Computed values

With r2SCAN meta-GGA, we obtain for chalcopyrite MgSiAs₂ a theoretical band gap Eg of 1.5 eV. When MgSiAs2 (I-42d) is measured, the optical gap is 1.83 eV (at an unstated temperature).

With MS-B86bl, we obtain for InGa₃PSb₃ (space group P3m1, No. 156) (remark: doubtful: it includes the strain energy of another functional's geometry) an E_form of -0.1 eV/atom.